{"compound": "NaSrBiI2", "space_group": "P4/nmm", "method": "r2SCAN+rVV10", "V/N [Å^3/atom]": 34.6}
{"compound": "PdGaGe", "space_group": "F-43m", "method": "anisotropic Eliashberg theory in PBEsol", "Tc (aniso. Eliashberg) [K]": 2.1}
{"compound": "Sc(NH2)3", "space_group": "P-1", "method": "the Bethe-Salpeter equation (on r2SCAN's bands)", "BSE binding energy of the lowest singlet exciton [eV]": 1.451, "energy offset ΔE of the lowest optically bright exciton from the lowest singlet state [meV]": 0.000, "energy of the first non-dark singlet exciton relative to the lowest singlet [meV]": 0.000, "total oscillator strength of the lowest bright exciton [per nm³]": 1.85, "f_osc (first bright exciton, optimal polarization) [per nm³]": 5.6, "energy of the lowest singlet exciton relative to the lowest triplet [meV]": 89.6}
{"compound": "MgMn2H", "space_group": "I-4m2", "method": "r2SCAN, from the Fermi surface", "average Drude plasma frequency [eV]": 4.73}
{"compound": "LiV3N4", "space_group": "Cmmm", "system": "no spin", "method": "r²SCAN", "E_form [eV per atom]": -1.17}
{"compound": "Cs2ZnSiTe4", "space_group": "C2", "method": "r²SCAN", "pressure coefficient of the mean refractive index [10⁻³ per GPa]": 118.86, "highest photoelastic stress coefficient [per TPa]": 78.63, "largest longitudinal-mode acousto-optic figure of merit [10⁻¹⁵ s³/kg]": 491.61, "maximum n⁷p²/(ρv) for Brillouin scattering [10⁻⁹ m² s/kg]": 2099.2}
{"compound": "Rb2HgO2", "space_group": "I4/mmm", "method": "HSE", "E_form [eV per atom]": -1.00}
{"compound": "ScOBr", "space_group": "Pmmn", "method": "r²SCAN", "E_form [eV per atom]": -3.06}
{"compound": "KCd4P3", "space_group": "R-3m", "method": "r2SCAN+rVV10", "mass per unit volume [g cm⁻³]": 5.02, "formation energy ΔEcp relative to the most competing phases [meV per atom]": -32, "atomization energy per atom [eV per atom]": 2.40}
{"compound": "BaTlSn4", "space_group": "P6/mmm", "method": "r2SCAN+rVV10", "photon-energy span of the hyperbolic band [eV]": 0.00, "C* (CIE L*C*h)": 1, "CIE 1976 lightness (L*)": 86, "colour coordinate a*": 0.00, "CIELAB b*": -1, "lowest principal plasma energy [eV]": 4.04}
{"compound": "LiF", "space_group": "P6_3/mmc", "method": "r²SCAN", "E_form [eV per atom]": -3.15, "experimental value": "LiF (Fm-3m): formation enthalpy -612 kJ/mol (standard enthalpy)"}
{"compound": "MgPdAs", "space_group": "F-43m", "method": "GGA-PBEsol", "E_form [eV per atom]": -0.56}
{"compound": "Sr3UO6", "space_group": "P2_1/c", "method": "r²SCAN", "V/N [Å^3/atom]": 16.2, "experimental value": "volume 16.09 Å³/atom (diffraction)"}
{"compound": "Rb2CuTaS4", "space_group": "Fddd", "method": "HSE", "computed direct band gap [eV]": 3.36, "mass per unit volume [g cm⁻³]": 3.86, "formation energy ΔEcp relative to the most competing phases [meV per atom]": 10}
{"compound": "KAsBr6", "space_group": "R-3", "method": "r2SCAN+rVV10", "minimum optical vibrational frequency [cm^-1]": 27, "maximum zone-center phonon frequency with LO-TO splitting [cm^-1]": 232, "frequency of K vibrating in phase with its periodic images [cm^-1]": 92}
{"compound": "LiMg2AlO4", "space_group": "Cmmm", "method": "DFT-LDA", "inverse absorption coefficient α⁻¹ at 30.4 nm from time-dependent density functional theory [nm]": 24.9, "inverse absorption coefficient α⁻¹ at 58.4 nm from time-dependent density functional theory [nm]": 6.6, "TDDFT reflectance at 30.4 nm [%]": 0.57, "TDDFT reflectance at 58.4 nm [%]": 26.2}
{"compound": "LaAcI2Br4", "space_group": "Pm", "method": "HSE", "computed direct band gap [eV]": 4.17}
{"compound": "Li3SrGeN2", "space_group": "P2_1/m", "method": "GGA-PBEsol", "E_form [eV per atom]": -0.55}
{"compound": "SrHgS2", "space_group": "Pnnm", "method": "r²SCAN", "mass per unit volume [g cm⁻³]": 5.18, "formation energy ΔEcp relative to the most competing phases [meV per atom]": -15}
{"compound": "Ag2MnCl4", "space_group": "Cmmm", "method": "r2SCAN+U+rVV10", "mass per unit volume [g cm⁻³]": 4.24, "formation energy ΔEcp relative to the most competing phases [meV per atom]": 16}
{"compound": "pyrochlore-type WO3", "method": "r²SCAN", "ε∞": 5.34, "minimum optical vibrational frequency [cm^-1]": -174, "maximum zone-center phonon frequency with LO-TO splitting [cm^-1]": 986, "largest principal refractive index": 2.31, "max. principal BEC of W [e]": 15.69, "experimental value": "WO3 (P21/c): electronic permittivity 5 (300 K)"}
{"compound": "CaNbO2N", "space_group": "Cc", "method": "a switching path (energies and Berry phases in r2SCAN)", "theoretical polarization switching field [MV/cm]": 8.3}
{"compound": "DyTl3", "space_group": "Pm-3m", "method": "r²SCAN", "mass per unit volume [g cm⁻³]": 12.25, "formation energy ΔEcp relative to the most competing phases [meV per atom]": -18, "DOS at EF [per eV per atom]": 0.47}
{"compound": "LiMgPtSn", "space_group": "F-43m", "method": "r²SCAN", "E_form [eV per atom]": -0.71}
{"compound": "Cs3Nb2Br9", "space_group": "P63/mmc", "method": "r2SCAN+rVV10", "site magnetic moment (max.) [Bohr magnetons]": 0.60, "saturation magnetisation μ_0M_s [T]": 0.00, "energy gain of the FM state over the most stable alternative spin configuration [meV per magnetic atom]": -7}
{"compound": "LiAuAl2Te4", "space_group": "I-4", "method": "r²SCAN", "V/N [Å^3/atom]": 29.9}
{"compound": "TlCrSnS4", "space_group": "P2/m", "method": "r2SCAN+rVV10", "energy separation to the next band at the valence band maximum [eV]": 0.36, "minimum CB to CB+1 separation ΔE_min around the CBM [eV]": 0.19, "smallest energy separation to the next band among states near the valence band maximum [eV]": 0.19}
{"compound": "B2 ScRu", "method": "r²SCAN", "mass per unit volume [g cm⁻³]": 7.45, "atomization energy per atom [eV per atom]": 5.72, "DOS at EF [per eV per atom]": 0.76, "experimental value": "density 7.4 g/cm³ (B2)"}
{"compound": "YBeBO4", "space_group": "I-4", "method": "r²SCAN", "E_form [eV per atom]": -3.14}
{"compound": "Na2Ca(CO3)2", "space_group": "P1", "method": "r²SCAN", "formation energy ΔEcp relative to the most competing phases [meV per atom]": 25}
{"compound": "Y2(CN2)3", "space_group": "C2/m", "method": "r²SCAN", "V/N [Å^3/atom]": 16.4}
{"compound": "wurtzite-stannite Li2CdGeS4", "method": "r2SCAN+rVV10", "net magnetization [μ_B/atom]": 0.00}